First-principles data

According to r2SCAN meta-GGA, CuMgInTe₃ (space group #122) has an atomic volume of 31.4 Å³ per atom.
According to r2SCAN meta-GGA, LiIrSn₂ (space group #63) has a mass density of 9.02 g/cm^3, an energy above the convex hull of competing phases of 38 meV per atom, a crystal binding energy relative to isolated atoms of 4.15 eV per atom and a N(EF) of 0.35 per eV per atom.
At the HSE06+D3 level, BiScO₄ (space group #13) shows a calculated band gap Eg of 2.93 eV.
According to r2SCAN meta-GGA, Mn₃Ga₂Al₂(10-1) surface (space group #12) has a specific surface energy of 1.39 J/m^2.
According to r2SCAN meta-GGA, Rh₅GeSi₂ (space group #10) has a shear modulus G of 74 GPa and a Young's modulus of 197 GPa.
At the r2SCAN meta-GGA level, Nb₅B₆ (space group #65) shows a degree of elongation of the equilibrium particle shape of 1.02, an ECS flatness of 1.05, a surface energy weighted by Wulff facet area fractions of 3.09 J/m^2, a formation energy E_f of 5 nm NPs of -0.578 eV per atom and a particle sphericity from the Wulff construction of 0.95.
At the an optimally tuned hybrid with spin-orbit coupling level, Sr₃Ga₂O₆ (space group #4) shows a calculated band gap Eg of 5.92 eV.
At the RPBE level, the (110) surface of CaAu11Al (space group C2/m) shows a H adsorption energy (RPBE) of -0.06 eV, an O adsorption energy (RPBE) of 1.16 eV and a RPBE adsorption energy difference E_ads(H) − E_ads(O) of -1.22 eV.
At the r²SCAN+rVV10 level, CaFe2O4-type strontium yttrium oxide shows an atomic volume of 14.5 Å³ per atom. In experiments on SrY2O4 (Pnma), the volume is 14.58 Å³/atom (diffraction).
According to a hydrogen-like model (on r²SCAN's band mass), a substitutional F impurity at the O site in rutile tin dioxide (remark: a hydrogen-like estimate) has a depth of the deepest CTL from the closest band edge (HSE06 hybrid functional) of 0.03 eV and an impurity donor depth below the bottom of the conduction band with the HSE06 hybrid functional of 0.03 eV.
At the HSE06 hybrid DFT level, ordered CdTe₀.₅Se₀.₅ (space group #115) shows a calculated band gap Eg of 1.36 eV.
According to DFT (PBEsol), interstitial F in Zr5Ga2C3 (space group R-3m) has an interstitial fluorine binding energy of 3.69 eV, an excess volume of the cell with one added F atom over the pristine cell of 3.5 Å3 and a change in the cell's net magnetic moment due to a single fluorine interstitial of 0.00 Bohr magnetons.
At the derived from HSE06, and from the study of doping limits (r²SCAN, against HSE06's band edges) level, MgHgSi2P4 (space group I-4) shows an energy difference between the n-type and p-type doping limits of 1.47 eV.
According to r2SCAN meta-GGA, ZrAu4 (space group I4/m) has a net magnetization of 0.00 μB/atom.
According to HSE06 hybrid DFT, MnTe7S8O32 (space group P1) has an E_form of -1.00 eV per atom.
At the r2SCAN meta-GGA level, InMo₃Se₃(10-10) surface (space group #176) shows an energy of oxygen adsorption with the regularized-restored SCAN (r²SCAN) functional of 1.39 eV, an energy of carbon adsorption with the regularized-restored SCAN (r²SCAN) functional of 3.74 eV and a r²SCAN adsorption energy difference ΔE_C* − ΔE_O* of 2.35 eV.
According to r2SCAN meta-GGA, Cu₇Ge(30-31) surface (space group #187) has a specific surface energy of 1.43 J/m^2.
According to DFT (PBEsol), InGe₂Sb(101) surface (space group #122) has a work function φ of 4.14 eV.
According to HSE06 hybrid DFT, InAl₂N₃ (space group #36) has a calculated Eg^dir of 3.55 eV, a calculated energy gap including spin-orbit interaction of 3.55 eV, a mass density of 4.94 g/cm^3 and an energy above the convex hull of competing phases of 34 meV per atom.
According to r2SCAN meta-GGA, the (301) surface of FeIrO4 (space group I41md) has a specific surface energy of 1.44 J/m^2.
According to r2SCAN meta-GGA, the (100) surface of rock-salt CaTe (space group Fm-3m) has an E_vac − E_VBM of 4.85 eV.
According to r2SCAN meta-GGA, Ni₂CrS₄ (space group #74) has a shear modulus G of 42 GPa and a Young's modulus of 107 GPa.
According to r2SCAN meta-GGA, NiPtGe₂(011) surface (space group #11) (remark: on (011), next to Ge, Ni and Pt) has an adsorption energy ΔE_ads of H₂ dissociated into neighboring fragments, calculated with r2SCAN of -0.09 eV.
According to HSE06 hybrid DFT, BiAl(BO₃)₂ (space group #148) has a calculated band gap Eg of 5.59 eV.
At the HSE06 hybrid DFT level, SrCa₇Sn₁₆O₄₀ (space group #42) shows a calculated energy gap including spin-orbit interaction of 3.18 eV, a mass density of 5.29 g/cm^3 and an energy above the convex hull of competing phases of 92 meV per atom.
At the r2SCAN meta-GGA level, HfSn₂ (space group #180) shows an E_form of -0.27 eV per atom.
According to r2SCAN meta-GGA, Sc4SnN3 (space group P63/mmc) has a mass density of 5.02 g/cm^3, a crystal binding energy relative to isolated atoms of 6.02 eV per atom and a N(EF) of 0.171 per eV per atom.
At the r2SCAN meta-GGA level, Mn₃FeAl₄(104) surface (space group #123) shows a specific surface energy of 1.56 J/m^2.
At the the study of adsorption in BEEF-vdW (on RPBE's structures) level, ZrTi₂N₃(010) surface (space group #71) shows a BEEF-vdW ensemble uncertainty in the H adsorption energy of 0.17 eV.
According to r²SCAN+rVV10, against HSE06's band edges, a substitutional N impurity at the S site in HgCd₂S₃ (space group #9) has a donor energy level below the bottom of the conduction band of 1.09 eV, an acceptor ionization energy of 0.43 eV and a deepest defect level measured from the nearest band edge of 0.43 eV.
At the r²SCAN+rVV10 level, Cs₃HTe₂(10-1) surface (space group #14) shows a specific surface energy of 0.25 J/m^2.
At the r²SCAN+rVV10 level, Ta₄N₅ (space group #87) shows an E_form of -1.34 eV per atom.